formula, space group, case, method, remark, result, lab value
Fe5RhPt2, I4/mmm, -, PBEsol, -, volume per atom 12.7 Å3/atom, -
Ga2AlN2P, "Imm2, No. 44", +1% biaxial strain in the (010) plane, GAM, -, optical transition energy (median) 5.721 eV; strain energy 2.111 meV/atom; average in-plane stress (tensile positive) 2.498 GPa, -
As7PS12, "Pm, No. 6", on the lattice of Sb7PS12, B3LYP, -, theoretical VBM–CBM gap 1.86 eV, -
PbSnCuSe3, "P21/m, No. 11", -, PET-OMat-S (machine-learned potential), without LO-TO splitting, highest-frequency Γ mode without LO–TO splitting 213 cm-1, -
Mg3Dy, Fm-3m, -, PBEsol, not the ground state, volume per atom 24.2 Å3/atom, volume 24.27 Å³/atom (diffraction)
SrMnIrAs2, "F222, No. 22", -0.8% uniaxial strain along [001], optPBE-vdW, -, DOS near E_F (about ±0.4 eV) 0.541 states/eV per atom; maximum local spin moment 2.682 Bohr magnetons; strain energy 0.222 meV/atom; uniaxial normal stress (compression negative) -0.320 GPa, -
HfCuSn, P63mc, -, RPA@r²SCAN, -, enthalpy of formation -0.32 eV/atom, -
Ag2ZnSiSSe3, "Cm, No. 8", +1.2% biaxial strain in the (001) plane, PBEsol, -, strain energy 1.737 meV/atom; average in-plane stress (tensile positive) 1.070 GPa, -
Y4LuP5, "I4/m, No. 87", +3% biaxial strain in the (001) plane, PET-OMat-S (machine-learned potential), -, volume per atom 23.7 Å3/atom, -
Cd2Hg2STe3, "R3m, No. 160", -, Stillinger-Weber (force field), -, volume per atom 31.4 Å3/atom, -
PtO, P63mc, -, SCAN, doubtful: it includes the strain energy of another functional's geometry, energy relative to the P42/m phase 479.8 meV/atom, -
NbV4Ni, "F-43m, No. 216", -, r²SCAN, -, crystal density 7.040 g cm⁻³; average nearest-neighbor distance ⟨d_NN⟩ 2.582 Å; cell parameter a 6.947 Å; Ni-site bond length averaged over the 16 nearest neighbours 2.914 Å, -